{"formula": "Mg2PBr", "sg": "P3m1", "xc": "SevenNet-l3i5 (machine-learned potential)", "volume [Å³ per atom]": 23}
{"formula": "AlB₃N₄", "sg": "Imm2", "xc": "GFN1-xTB (tight binding)", "remark": "doubtful: it relaxed to a cell whose proportions differ from the given one's by over 8%", "calculated band gap [eV]": 0.7}
{"formula": "ZrNb3O8", "sg": "Pmm2", "xc": "rSCAN", "calculated band gap [eV]": 0.0}
{"formula": "hexagonal close-packed iridium", "case": "-1% biaxial strain parallel to (0001)", "xc": "GFN1-xTB (tight binding)", "lowest optical phonon at the zone centre (negative if imaginary) [cm⁻¹]": 65.69}
{"formula": "silver chromium disulfide", "sg": "R3m", "case": "+1% biaxial strain parallel to (0001)", "xc": "HSEsol", "largest spin moment on one atom [μB]": 2.797, "observed": "AgCrS2 (R3m): ordered moment 2.66 μB (for Cr, at 1.5 K, by neutron diffraction, on a powder)"}
{"formula": "BiCsO₂", "sg": "C2/c", "xc": "AM05", "volume [Å³ per atom]": 25}
{"formula": "Co₃GePdSi₃", "sg": "Pm", "xc": "SevenNet-l3i5 (machine-learned potential)", "remark": "doubtful: it relaxed to a cell whose proportions differ from the given one's by over 8%; without LO-TO splitting", "highest zone-center phonon frequency [cm⁻¹]": 405}
{"formula": "K2TaBiO6", "sg": "Fm-3m", "xc": "GW (G₀W₀@PBE)", "calculated smallest direct gap [eV]": 1.954}
{"formula": "ordered Sn₀.₅Ge₀.₅Te₂", "sg": "Cmmm", "xc": "GGA-PBEsol", "remark": "doubtful: it includes the strain energy of another functional's geometry", "formation energy [eV per atom]": 0.2}
{"formula": "O₆Si₂Ti", "sg": "C222", "case": "-3% biaxial (001) strain at constant perpendicular cell length", "xc": "GGA-PBE", "calculated smallest direct gap [eV]": 4.391}
{"formula": "H-phase CSTi₂", "xc": "GGA-PBEsol", "volume [Å³ per atom]": 12, "observed": "volume 12.49 Å³/atom (diffraction)"}
{"formula": "AgAl3", "sg": "Cmmm", "case": "-0.8% uniaxial strain along [010]", "xc": "EAM (force field)", "volume [Å³ per atom]": 17}
{"formula": "LiCl", "sg": "P63/mmc", "xc": "WC", "energy relative to the rocksalt structure [meV/atom]": 102.0}
{"formula": "silver aluminate", "sg": "I4mm", "case": "under 8 GPa pressure", "xc": "optB88-vdW", "volume [Å³ per atom]": 13, "observed": "AgAlO2 (P63/mmc) at ambient pressure: volume 11.09 Å³/atom (diffraction)"}
{"formula": "Al3P2As", "sg": "Pmm2", "case": "+1.2% shear strain between [001] and [100]", "xc": "GGA-PBEsol", "calculated smallest direct gap [eV]": 1.314}
{"formula": "Ge₃Li₃Ni₂", "sg": "Pn3̄m", "xc": "GGA-PBE", "net magnetic moment [μB per atom]": 0.0}
{"formula": "ordered Zr₀.₅Ti₀.₅O₂", "sg": "P2/c", "case": "+2% biaxial strain parallel to (010)", "xc": "GGA-PBE", "remark": "doubtful", "hole mass (harmonic mean over directions) [m_e]": 1.932}
{"formula": "BiO₃Rb", "sg": "Pm3̄m", "xc": "r²SCAN", "density of states within about 0.2 eV of the Fermi level [states/eV per atom]": 0.367, "shear modulus (Hill average) [GPa]": 80.08, "Young's modulus (Hill average) [GPa]": 190.9, "elastic constant C11 [GPa]": 254.8, "elastic constant C12 [GPa]": 27.55, "elastic constant C44 [GPa]": 63.16}
{"formula": "LaYTi2O6", "sg": "P4/mmm", "xc": "MACE-MPA-0 (machine-learned potential)", "volume [Å³ per atom]": 12}
{"formula": "NbO₄Ru", "sg": "Cmmm", "xc": "AM05", "remark": "doubtful: it includes the strain energy of another functional's geometry", "formation energy [eV per atom]": -1.8}
{"formula": "Mo₅W₂", "sg": "C2/m", "case": "under 2.5 GPa pressure", "xc": "r²SCAN", "lattice constant a [Å]": 9.470, "lattice constant b [Å]": 4.449, "lattice constant c [Å]": 5.223, "density [g/cm³]": 12.85, "mean distance to the nearest neighbour [Å]": 2.724, "shortest distance from W to its first shell of neighbours [Å]": 2.725}
{"formula": "ordered Cd₀.₅Hg₀.₅S₀.₈₇₅Se₀.₁₂₅", "sg": "Pm", "xc": "Stillinger-Weber (force field)", "bulk modulus [GPa]": 63}
{"formula": "hP12-tungsten diboride", "sg": "P6₃/mmc", "xc": "GGA-PBEsol", "elastic constant C33 [GPa]": 714.4, "elastic constant C44 [GPa]": 240.2, "Poisson's ratio (Hill average)": 0.221, "longitudinal speed of sound in a polycrystal [km/s]": 7.179, "transverse speed of sound in a polycrystal [km/s]": 4.299, "elastic Debye temperature [K]": 679.4}
{"formula": "lutetium chloride", "case": "isolated sheet", "xc": "r²SCAN", "electron affinity [eV]": 2.7}
{"formula": "Au₂Ge₂Se₅", "sg": "P3̄m1", "xc": "GGA-PBE", "formation energy [eV per atom]": 0.0}
{"formula": "FeGa", "sg": "Pm3̄m", "xc": "GGA-PBEsol", "calculated band gap [eV]": 0.0}
{"formula": "F₆FeNa₂Tl", "sg": "P2₁/c", "xc": "r²SCAN", "net magnetic moment [μB per atom]": 0.5}
{"formula": "FeMoPBi", "sg": "P3m1", "case": "+2.25% shear strain between [0001] and [1-100]", "xc": "SCAN", "remark": "doubtful: it includes the strain energy of another functional's geometry", "energy relative to the unstrained cell [meV/atom]": 2.538}
{"formula": "Gd2TiAlO6", "sg": "P4/mmm", "xc": "GGA-PBEsol", "net magnetic moment [μB per atom]": 1.3}
{"formula": "YAl3O6", "sg": "R3", "xc": "GGA-PBE", "calculated band gap [eV]": 5.1}
{"formula": "high-temperature clinoenstatite (MgSiO3)", "sg": "C2/c", "case": "+0.5% uniaxial strain along [100]", "xc": "RPBE", "calculated band gap [eV]": 4.8, "observed": "unstrained MgSiO3 (enstatite, Pbca): band gap 8.8 eV (300 K, normal-incidence specular reflectance)"}
{"formula": "strontium titanate", "sg": "Pm3̄m", "case": "using the SrZrO₃ cell parameters", "xc": "GGA-PBE", "Poisson's ratio (Hill average)": 0.160, "longitudinal speed of sound in a polycrystal [km/s]": 6.083, "transverse speed of sound in a polycrystal [km/s]": 3.870, "elastic Debye temperature [K]": 518.8, "observed": "SrTiO3 (perovskite, Pm-3m): transverse speed of sound 4.77 km/s (isotropic aggregate value); unstrained SrTiO3 (I4/mcm): Debye temperature 513 K (single crystal, calorimetric, low-temperature specific heat); unstrained SrTiO3 (perovskite, cubic, Pm-3m): Poisson's ratio 0.226 (298 K, Hill average of single-crystal constants, ultrasonic pulse), longitudinal speed of sound 8.029 km/s (298 K, Hill average of single-crystal constants, ultrasonic pulse)"}